Q: What does HSE06+D3 give for double perovskite Ba2MgWO6 in Fm-3m (remark: the highest of several)?
A: The LO phonon frequency at Γ is 738 cm^-1.

Q: What does HSE06+D3 give for EuZn2P2 in P-3m1?
A: The θ$_{D}$ is 367 K.

Task: estimate the AM05 result for MnP-type IrSi in No. 62.
Answer: V/N 14 Å³ per atom
Experiment gives it a volume of 13.99 Å³/atom (diffraction).

Q: What does PBE+D3 give for Ti3GeC2 in P63/mmc?
A: The formation energy is -0.9 eV atom⁻¹.

Task: estimate the B3LYP result for gamma'-Bi$_{2}$MoO$_{6}$ (remark: it relaxed far from the starting structure).
Answer: V/N 16 Å³ per atom
Measurements on Bi2MoO6 (Pca21) find a volume of 13.64 Å³/atom (diffraction).

Q: What does HSE06+D3 give for VMoO$_{5}$ in No. 85 (remark: D3 may have made this false)?
A: The formation energy is -2.2 eV atom⁻¹.

Q: What does r2SCAN+rVV10, harmonic give for rock-salt InTe (remark: without LO-TO splitting)?
A: The maximum zone-center phonon frequency (no LO-TO splitting) is 87 cm^-1.

Task: estimate the MS2 result for Li$_{2}$SO$_{4}$·H$_{2}$O in No. 4.
Answer: formation energy -1.7 eV atom⁻¹
In experiments on it, the formation enthalpy is -1730 kJ/mol for Li2SO4(H2O), or -1.793 eV/atom (monoclinic, 298 K).